DFT results

WC-type VN (P-6m2), pressurized to 9 GPa | r2SCAN | DOS(E_F) 0.084 states/eV per atom
In2GaAl3P6 (P3m1) | PBE (remark: without LO-TO splitting) | highest optical phonon frequency at Γ 447 cm⁻¹
cubic RbPbBr3 | PBE | hole conductivity effective mass (directional harmonic mean) 0.174 m0
CuGe2SnTe5 (P3m1) | rev-vdW-DF2 | volumetric mass density 6.638 g/cm3 | avg. NN distance r_NN 2.857 Å | lattice constant a 4.150 Å | lattice constant c 16.20 Å | mean bond length between the Cu site and its 3 nearest neighbours 2.706 Å
InGaSb2 (P3m1), -3.6% uniaxial strain along [11-20] | PBEsol | volume per atom 31 A^3/atom
MoSe2, 2D slab, same cell size and shape as MoS2 | PBEsol (remark: without LO-TO splitting) | highest optical phonon frequency at Γ 363 cm⁻¹
CoPd (P3m1), moments aligned ferromagnetically | PBEsol | volume per atom 13 A^3/atom
CuCo2Ni (I4/mmm) | EAM (force field) | elastic stiffness coefficient c44 105.3 GPa | VRH Poisson's ratio 0.320 | v_L (polycrystal) 5.412 km s⁻¹ | v_t (polycrystal) 2.782 km s⁻¹ | elastic Debye temperature θ_D 414.2 K
PtAs2 (P-3m1) | r2SCAN+D3(BJ) | volume per atom 18 A^3/atom; vs expt.: PtAs2 (Pa-3): volume 17.70 Å³/atom (diffraction)
HgSe (P63mc) | PBEsol | volumetric mass density 7.999 g/cm3 | avg. NN distance r_NN 2.661 Å | lattice constant a 4.345 Å | lattice constant c 21.30 Å | mean bond length between the Se site and its 4 nearest neighbours 2.661 Å; vs expt.: HgSe (F-43m): density 8.25 g/cm³ (300 K)
Hf2Rh3Zn3 (P4mm) | PET-OMAD-S (machine-learned potential) | E_f -0.6 eV atom⁻¹
CdS (P3121) | LDA (remark: doubtful) | energy relative to zinc blende 28.51 meV atom⁻¹
CaZnF4 (P4/mmm) | PBE | E_f -3.0 eV atom⁻¹
SiGa (F-43m) | LDA (remark: doubtful) | volume per atom 21 A^3/atom
In (P6/mmm) | PBEsol | D(E) averaged from about 0.4 eV below to about 0.4 eV above E_F 0.544 states/eV per atom
CsAlBrF2 (Imm2) | AM05 | calculated lowest direct band-gap energy E_dir 2.961 eV
Na6PBi (P-6m2), (0001) plane strained biaxially by +2.25% | r2SCAN | volume per atom 28 A^3/atom
Y2CuO4 (I4/mmm), pressurized to 6 GPa | PET-OMat-S (machine-learned potential) | volume per atom 12 A^3/atom
CaMgNb2P4 (P4/mmm), same cell size and shape as CaMgTi2P4 | PBEsol (remark: doubtful) | D(E) averaged from about 0.2 eV below to about 0.2 eV above E_F 0.353 states/eV per atom
ZrTi3Si2Ge2 (Pm), pressurized to 4 GPa | r2SCAN | volume per atom 16 A^3/atom
NiRu (P4/mmm), on the lattice of NiFe | revPBE | net spin moment 0.0 μB per atom
Mo4Re (C2/m), +1% biaxial strain in the (001) plane, other dimensions held | LAK | calculated bandgap 0.0 eV
Cd2SSe (P3m1) | PBE | min. optical phonon freq. at Γ (imag. as negative) 35.00 cm⁻¹
TiIrCo2 (P4/mmm) | PBEsol | volume per atom 12 A^3/atom